First-principles data

## Si2H5O(OH) (P21)
r2SCAN+rVV10 results
formation energy per atom: -0.80 eV per atom

## gamma-MoC (P-6m2), compare: mixture
LDA against the same mixture results
energy above the competing phase assemblage in the local-density approximation: -79 meV atom⁻¹

## Na6Si2O7 (P-1)
r2SCAN results
atomic volume: 12.3 A^3/atom

## KCo4S4 (I4/m)
r2SCAN results
atomic volume: 18.6 A^3/atom

## Mn4CSe2 (I4122)
r2SCAN results
atomic volume: 18.3 A^3/atom

## α-OsP4 (P21/c)
r2SCAN results
formation energy per atom: -0.45 eV per atom

## HfWO5 (P-1)
PBE results
net magnetic moment μ: 0.00 μB per atom

## PuNi3-type YIr3
PBE results
atomic volume: 17.8 A^3/atom

## K2HfO3 (C2/m)
DD-r2SCANH with spin-orbit coupling results
calculated energy band gap: 7.22 eV

## ordered Rb0.5K0.5NbO3 (Imm2)
HSE06 results
net magnetic moment μ: 0.00 μB per atom

## Sr2GdRuO6 (P21/c)
r2SCAN results
atomic volume: 13.9 A^3/atom

## SrMnSn (P4/nmm)
r2SCAN+rVV10 results
density ρ: 5.24 g/cc
energy above the lowest-energy combination of other phases: -7 meV atom⁻¹
atomisation energy per atom: 3.51 eV per atom

## SrGe(BO3)2 (P21/c), start: r²SCAN
GW (G0W0 from r2SCAN) results
calculated energy band gap: 7.62 eV

## AcPoCl (Pnma)
HSE06 results
calculated energy band gap: 1.77 eV

## SrPd2GaAl (I4mm)
r2SCAN results
calculated energy band gap: 0.00 eV

## MnI2 (P63mc)
r2SCAN+U results
density ρ: 4.73 g/cc
experiment: MnI2 (P-3m1): density = 5.01 g/cm³

## Ti3Ni3Sb4 (I-43d)
r2SCAN+rVV10 results
net magnetic moment μ: 0.00 μB per atom

## BaCrS2 (P4/nmm)
r2SCAN results
largest site-resolved magnetic moment: 3.31 μ_B
J_s: 0.00 T
unsigned degree of spin polarisation at E_F: 0.0 %
min(E_non-FM) − E_FM: -4 meV per magnetic atom

## HfSe2S (P21/m)
HSE06 results
calculated direct band gap: 1.27 eV
calculated band-gap energy (incl. SOC): 1.03 eV

## CdMnTe2 (R3m)
r2SCAN+rVV10 results
calculated energy band gap: 1.81 eV
experiment: CdMnTe2 (alloy, F-43m): band gap = 2.2 eV (293 K, optical absorption edge)

## FeO (I41/acd)
r2SCAN+U results
density ρ: 5.79 g/cc
energy above the lowest-energy combination of other phases: 12 meV atom⁻¹
experiment: FeO (Fm-3m): density = 5.75 g/cm³

## CuGeBr3 (R-3c)
vdW-DF-cx results
formation energy per atom: -0.38 eV per atom

## Sc4AlSn (P-6m2)
PBE results
formation energy per atom: -0.45 eV per atom

## KSbF6 (Cmcm)
PBE results
atomic volume: 27.5 A^3/atom

## Ba(OH)Cl·2H2O (P4/nmm)
r2SCAN+rVV10 results
density ρ: 3.30 g/cc
energy above the lowest-energy combination of other phases: -15 meV atom⁻¹
atomisation energy per atom: 4.00 eV per atom

## Sc3NiGa3Ge2 (P-62m)
r2SCAN results
net magnetic moment μ: 0.00 μB per atom

## ordered K1.25Na0.75S (P-42m)
PBEsol, harmonic results
lowest Γ-point optical phonon frequency (PBEsol, negative if imaginary): 73 cm^-1
highest Γ-point phonon frequency without LO-TO splitting (PBEsol): 212 cm^-1
PBEsol-calculated frequency of the lowest-lying cell-doubling phonon (negative for an unstable mode): 46 cm^-1
most negative imaginary-mode wavenumber calculated with the PBEsol functional (0 if none): 0 cm^-1
upper edge of the PBEsol phonon spectrum: 252 cm^-1
PBEsol mean phonon frequency ⟨ω⟩: 138 cm^-1

## ordered CaHf0.5Ti0.5O3 (R3)
r2SCANh results
calculated direct band gap: 5.34 eV
density ρ: 5.26 g/cc
energy above the lowest-energy combination of other phases: 49 meV atom⁻¹

## Cs2Bi2Ga2O7 (P-3m1)
HSE06 results
calculated energy band gap: 4.64 eV

## V5F17 (C2/m)
r2SCAN+U results
remark: the magnetic order is undecided
largest site-resolved magnetic moment: 1.54 μ_B
J_s: 0.24 T

## Mn2TlAsTe (I4mm)
r2SCAN+rVV10 results
formation energy per atom: -0.42 eV per atom

## Cu2MgAl2Te5 (Cm)
r2SCAN results
density ρ: 4.86 g/cc
energy above the lowest-energy combination of other phases: 66 meV atom⁻¹
atomisation energy per atom: 3.29 eV per atom